crystal	symmetry	case	experimental value	method	result
Pt3Al7	Im-3m	-3% biaxial strain in the (110) plane	-	LDA	calculated density 8.110 g cm⁻³; mean NN distance 2.486 Å; d_min(Pt–first shell) 2.473 Å; longest Pt–X distance (X = first-shell neighbor) 2.761 Å; strain perpendicular to the (110) plane 2.965 %
cubic Ta3TiP4	Pm-3m	-	-	PBE	calculated density 9.208 g cm⁻³; mean NN distance 2.526 Å; unit-cell parameter a 5.051 Å; ⟨d_NN⟩ (P site, 6-fold coordination) 2.526 Å
tetragonal BaSnHf2O6	P4/mmm	-	-	PBEsol	calculated density 8.386 g cm⁻³; mean NN distance 2.226 Å; unit-cell parameter a 4.126 Å; c lattice constant 8.246 Å; ⟨d_NN⟩ (Sn site, 12-fold coordination) 2.907 Å
tetragonal aurous chloride	P42/ncm	-	AuCl (I41/amd): density 7.8 g/cm³ (293 K, pycnometry)	PBE+D3(BJ)	calculated density 7.841 g cm⁻³; mean NN distance 2.335 Å; unit-cell parameter a 4.278 Å; c lattice constant 10.76 Å; ⟨d_NN⟩ (Cl site, 2-fold coordination) 2.335 Å
Ba2HfPbO6	P4/mmm	-	-	PBEsol	calculated density 8.377 g cm⁻³; mean NN distance 2.260 Å; unit-cell parameter a 4.220 Å; c lattice constant 8.420 Å; ⟨d_NN⟩ (Hf site, 6-fold coordination) 2.087 Å
rhombohedral K4BeP2	R-3m	-	a = 5.588, c = 25.132 Å (diffraction)	PBEsol	calculated density 1.720 g cm⁻³; mean NN distance 2.720 Å; unit-cell parameter a 5.513 Å; c lattice constant 25.01 Å; ⟨d_NN⟩ (Be site, 2-fold coordination) 1.990 Å
SiNb3C2N2	P-6m2	-	-	PBE	calculated density 7.021 g cm⁻³; mean NN distance 2.140 Å; unit-cell parameter a 2.987 Å; c lattice constant 10.98 Å; ⟨d_NN⟩ (Si site, 6-fold coordination) 2.095 Å
wurtzite AlAs	P63mc	-	AlAs (zincblende, F-43m): density 3.76 g/cm³	r2SCAN	calculated density 3.699 g cm⁻³; mean NN distance 2.456 Å; unit-cell parameter a 4.005 Å; c lattice constant 6.588 Å; ⟨d_NN⟩ (As site, 4-fold coordination) 2.458 Å
L21 Ni2ScIn	-	-	-	PBE	calculated density 7.414 g cm⁻³; mean NN distance 2.722 Å; unit-cell parameter a 6.285 Å; ⟨d_NN⟩ (Sc site, 8-fold coordination) 2.722 Å
tetragonal InHF2	P4/mmm	-	-	PBE	calculated density 3.779 g cm⁻³; mean NN distance 1.995 Å; unit-cell parameter a 4.267 Å; c lattice constant 3.712 Å; ⟨d_NN⟩ (In site, 6-fold coordination) 2.041 Å
trigonal Li6In5Sn	P3m1	-	-	PBE	calculated density 4.805 g cm⁻³; mean NN distance 2.946 Å; unit-cell parameter a 4.969 Å; c lattice constant 11.87 Å; ⟨d_NN⟩ (Sn site, 8-fold coordination) 3.023 Å
trigonal Bi5AsSe3Te3	P3m1	-	-	rVV10	calculated density 7.458 g cm⁻³; mean NN distance 3.038 Å; unit-cell parameter a 4.345 Å; c lattice constant 23.69 Å; ⟨d_NN⟩ (As site, 3-fold coordination) 2.891 Å
NiO2	Fd-3m	-	-	PBE+D3(BJ)	calculated density 4.854 g cm⁻³; mean NN distance 1.878 Å; unit-cell parameter a 7.918 Å; minimum distance from Ni to any other atom 1.878 Å
monoclinic HfSnSi2O8	P2	-	-	r2SCAN	calculated density 6.102 g cm⁻³; mean NN distance 1.821 Å; unit-cell parameter a 5.248 Å; b lattice parameter 5.337 Å; c lattice constant 5.272 Å; conventional unit cell angle β 117.5 deg
FeCoPd	I4mm	-	-	PBEsol	calculated density 9.947 g cm⁻³; mean NN distance 2.458 Å; unit-cell parameter a 2.722 Å; ⟨d_NN⟩ (Pd site, 12-fold coordination) 2.664 Å
NaTl-type NaIn	-	-	density 4.7 g/cm³ (B32), a = 7.29 Å (NaTl type, measured at 300 K, corrected to 10 K for thermal expansion)	PBE	calculated density 4.458 g cm⁻³; mean NN distance 3.218 Å; unit-cell parameter a 7.433 Å; minimum distance from In to any other atom 3.218 Å
trigonal CdMgTe2	P3m1	-	-	PBE	calculated density 4.599 g cm⁻³; mean NN distance 2.838 Å; unit-cell parameter a 4.644 Å; c lattice constant 30.30 Å; ⟨d_NN⟩ (Mg site, 4-fold coordination) 2.826 Å
NaNiS2	C2/c	-	-	PBEsol	calculated density 3.378 g cm⁻³; mean NN distance 2.337 Å; unit-cell parameter a 6.538 Å; b lattice parameter 9.204 Å; c lattice constant 5.132 Å; conventional unit cell angle β 111.8 deg
Pb2ScNbO6	P4/mmm	-	-	PBEsol	calculated density 8.100 g cm⁻³; mean NN distance 2.136 Å; unit-cell parameter a 4.042 Å; c lattice constant 8.133 Å; ⟨d_NN⟩ (Pb site, 4-fold coordination) 2.705 Å
AuPb4	Ccce	-	-	r2SCAN	calculated density 11.69 g cm⁻³; mean NN distance 2.966 Å; unit-cell parameter a 6.971 Å; b lattice parameter 12.23 Å; c lattice constant 6.836 Å; ⟨d_NN⟩ (Pb site, 4-fold coordination) 3.131 Å
orthorhombic AlB5P6	Amm2	-	-	PBE+D3(BJ)	calculated density 2.266 g cm⁻³; mean NN distance 1.882 Å; unit-cell parameter a 6.821 Å; b lattice parameter 3.279 Å; c lattice constant 17.49 Å; d_avg (P site to first-shell neighbours) 1.879 Å
cubic Cs2YAgF6	Fm-3m	+4.5% equibiaxial strain in (110)	-	PBE	calculated density 4.443 g cm⁻³; mean NN distance 2.423 Å; d_min(Ag–first shell) 2.502 Å; longest Ag–X distance (X = first-shell neighbor) 2.712 Å; strain perpendicular to the (110) plane -4.628 %
TaZr2CGe2	P3m1	-	-	PBEsol	calculated density 7.636 g cm⁻³; mean NN distance 2.357 Å; unit-cell parameter a 3.209 Å; c lattice constant 12.70 Å; d_avg (Zr site to first-shell neighbours) 2.080 Å
rhombohedral Cu5S3Se2	R3m	-	-	PBE	calculated density 5.017 g cm⁻³; mean NN distance 2.272 Å; unit-cell parameter a 3.731 Å; c lattice constant 47.11 Å; ⟨d_NN⟩ (Cu site, 4-fold coordination) 2.312 Å
tetragonal TiWRu2	P4/mmm	-	-	PBEsol	calculated density 12.57 g cm⁻³; mean NN distance 2.625 Å; unit-cell parameter a 2.955 Å; c lattice constant 6.563 Å; ⟨d_NN⟩ (W site, 14-fold coordination) 2.870 Å
SnGa	P63mc	-	-	PBEsol	calculated density 5.652 g cm⁻³; mean NN distance 2.608 Å; unit-cell parameter a 4.030 Å; c lattice constant 7.874 Å; ⟨d_NN⟩ (Ga site, 4-fold coordination) 2.661 Å
orthorhombic HfZrS3O	Immm	Imm2 chemical order, 57% hetero-pairs	-	PBE	calculated density 5.152 g cm⁻³; mean NN distance 2.341 Å; unit-cell parameter a 7.321 Å; b lattice parameter 7.768 Å; c lattice constant 8.657 Å
cubic Gd3AlGe	Pm-3m	-	-	PBE	calculated density 5.840 g cm⁻³; mean NN distance 2.954 Å; unit-cell parameter a 5.457 Å; ⟨d_NN⟩ (Ge site, 6-fold coordination) 2.728 Å
trigonal Hf2TiO6	P-3m1	-	-	r2SCAN	calculated density 9.078 g cm⁻³; mean NN distance 2.111 Å; unit-cell parameter a 3.524 Å; c lattice constant 8.519 Å; ⟨d_NN⟩ (Ti site, 8-fold coordination) 2.107 Å
rhombohedral Ni2SSe	R-3m	-	-	PBEsol	calculated density 6.981 g cm⁻³; mean NN distance 2.339 Å; unit-cell parameter a 3.403 Å; c lattice constant 16.25 Å; ⟨d_NN⟩ (Ni site, 6-fold coordination) 2.391 Å
orthorhombic W2GeSiO8	Cmm2	-	-	PBEsol	calculated density 8.404 g cm⁻³; mean NN distance 1.851 Å; unit-cell parameter a 6.190 Å; b lattice parameter 6.207 Å; c lattice constant 6.134 Å; ⟨d_NN⟩ (W site, 6-fold coordination) 2.012 Å
orthorhombic Cd2Sn2S2TeSe	Pmm2	-	-	PBE	calculated density 5.893 g cm⁻³; mean NN distance 2.823 Å; unit-cell parameter a 4.106 Å; b lattice parameter 6.029 Å; c lattice constant 16.68 Å; ⟨d_NN⟩ (Cd site, 6-fold coordination) 2.958 Å